Computed values

Crystal & Space group & Case & Functional & Remark & Result & lab value \\
\hline
Zr$_2$HIBr$_5$ & Pm & - & r²SCAN & - & Drude plasma frequency anisotropy ratio at the r2SCAN level (largest over second largest of the three axes) 10.1 & - \\
HfNaRbO$_3$ & Cmcm & - & r²SCAN & - & average volume per atom 16.6 Å3/atom & - \\
Cd$_4$SrO$_5$ & I4/m & - & r²SCAN & - & total magnetic moment per atom 0.00 Bohr magnetons per atom & - \\
Li4PdF2 & P3m1 & - & r²SCAN & - & D$_{calc}$ 3.65 g/cm³; E$_{coh}$ per atom 3.62 eV/atom; density of states at the Fermi energy 0.123 per eV per atom & - \\
AuBa$_2$Li$_6$ & P4mm & compare: mixture & RPBE against the same mixture & - & E$_{RPBE}$(compound) − E$_{RPBE}$(competing-phase mixture) 32 meV/atom & - \\
HfSiSe (hafnium silicon selenide) & P4/nmm & wavelength: 633, thickness: 10 & PBEsol & - & lowest plasma energy E$_p$ over electric-field directions 1.83 eV; R at 633 nm 43 %; quasi-static Q$_{LSPR}$ (−ε$_1$/ε$_2$) at 633 nm 0.00; CIE 1976 lightness (L*) 72; CIELAB a* 0.00; CIELAB yellow-blue coordinate b* 0.00 & - \\
fluorite-type mercury difluoride & - & - & r²SCAN & - & D$_{calc}$ 9.28 g/cm³; E$_{coh}$ per atom 2.35 eV/atom & cohesive energy = 2.25 eV per atom (heats of formation) \\
IrLuP & Pnma & - & r2SCAN, from the optical spectrum & - & free-carrier plasma energy 3.00 eV & - \\
InPd$_5$Si & P4/mmm & - & r²SCAN & - & formation enthalpy -0.61 eV/atom & - \\
DyPd2In & Fm-3m & wavelength: 633, thickness: 10 & PBEsol & - & CIELAB yellow-blue coordinate b* 17; C*$_{ab}$ 25; solar-weighted absorptance of a planar surface 35 %; daylight transmittance at a film thickness of 10 nm 61 %; width of the photon-energy range with indefinite permittivity 0.00 eV; difference in %R between polarizations (λ = 633 nm) 0 points & - \\
YHSe & P63/mmc & - & HSE06 & - & calculated minimum direct energy gap 2.72 eV & - \\
Mn$_2$CaSb$_2$ & P-3m1 & start: r²SCAN & DFT (r2SCAN) & - & E$_g$ (r2SCAN starting point of G0W0) 0.42 eV & - \\
KNa2B3O6 & C2/c & - & r2SCAN, of the electrons alone, at long wavelengths & - & n 1.535; birefringence 0.110 & - \\
TiRh2 & Pnma & - & r²SCAN & - & D$_{calc}$ 9.86 g/cm³; signed distance to the hull of all other phases (positive above) -3 meV/atom; E$_{coh}$ per atom 5.97 eV/atom; density of states at the Fermi energy 0.46 per eV per atom & - \\
TaSrH$_3$ & Pm-3m & - & PBE & - & average volume per atom 12.2 Å3/atom & - \\
Na$_2$BaO$_3$ & P6$_3$mc & - & r²SCAN & - & total magnetic moment per atom 0.00 Bohr magnetons per atom & - \\
Bi$_2$Ge$_3$Te$_6$ & R3m & - & r2SCAN+D4 & - & calculated bandgap energy 0.00 eV & Bi2Ge3Te6 (R-3m): band gap = 0.24 eV (0 K) \\
BaPo$_2$ & P4$_2$/mnm & - & r²SCAN & - & formation enthalpy -0.81 eV/atom & - \\
TlPtMgSc & F-43m & - & r²SCAN & - & D$_{calc}$ 10.43 g/cm³; signed distance to the hull of all other phases (positive above) 205 meV/atom; E$_{coh}$ per atom 3.89 eV/atom; density of states at the Fermi energy 0.17 per eV per atom & - \\
CaMgTe$_2$O$_6$ & R-3 & - & r²SCAN & - & D$_{calc}$ 4.78 g/cm³; signed distance to the hull of all other phases (positive above) 279 meV/atom; E$_{coh}$ per atom 4.28 eV/atom & - \\
TiP$_2$S$_6$ & R3 & - & the Bethe-Salpeter equation (on r2SCAN's bands) & - & E$_b$^BSE (lowest singlet exciton) 0.357 eV; energy offset ΔE of the lowest optically bright exciton from the lowest singlet state 40 meV; total oscillator strength per unit volume of the lowest-energy bright exciton 1.61 per nm³; oscillator strength of the first bright exciton along its strongest polarization direction 2.4 per nm³; ΔE$_{ST}$ 98.2 meV & - \\
ScAlSe3 & Cmc2_1, No. 36 & - & r2SCAN+rVV10 & without LO-TO splitting & ω$_{max}$(Γ) 410 cm⁻¹ & - \\
BiAuBaLiP & P4/nmm & - & r²SCAN & - & r2SCAN square-wire resistivity ρ (w = 8 nm, T = 300 K) 53.2 μΩ cm & - \\
Pd$_2$As & Cmc2$_1$ & - & r²SCAN & - & formation enthalpy -0.37 eV/atom & - \\
In$_2$ZrLi & P4/mmm & - & r²SCAN & - & average volume per atom 20.1 Å3/atom & - \\
CdNa$_2$Se$_2$ & Ibam & - & r2SCAN+rVV10 & - & D$_{calc}$ 4.10 g/cm³; E$_{coh}$ per atom 2.83 eV/atom & - \\
SnSb$_2$Te & R3m & - & r2SCAN+rVV10 & - & quasi-static Q$_{LSPR}$ (−ε$_1$/ε$_2$) at 633 nm 0.00; R at 633 nm 64 %; daylight transmittance at a film thickness of 10 nm 11 %; difference in %R between polarizations (λ = 633 nm) 9 points; mean interband contribution to Im ε between 800 and 2500 nm 37.4; spectrally averaged (700–1350 nm) volume-normalised absorption of a small nanosphere in water 2.2 μm² per μm³ & - \\
Bi$_2$LaTe$_2$I$_5$ & P2$_1$/m & - & HSE06+D3 & - & average volume per atom 37.7 Å3/atom & - \\
BaZnF$_4$ (barium zinc fluoride) & Cmc2$_1$ & - & HSE06 & - & calculated minimum direct energy gap 7.14 eV & - \\
LiAlSnS4 & I-4 & - & DD-r2SCANH with spin-orbit coupling & - & calculated bandgap energy 4.38 eV & - \\
BiTeCl (bismuth tellurium chloride) & Pnma & - & r2SCAN+rVV10 & - & calculated bandgap energy 1.61 eV & BiTeCl (P63mc): band gap = 0.77 eV (an absorption edge that doping may raise slightly, at 5 K, by infrared transmission, on thin flakes) \\
Li$_2$Br$_3$O$_4$Cl & P1 & - & r2SCAN, of the electrons alone & - & birefringence 0.602; n 1.806 & - \\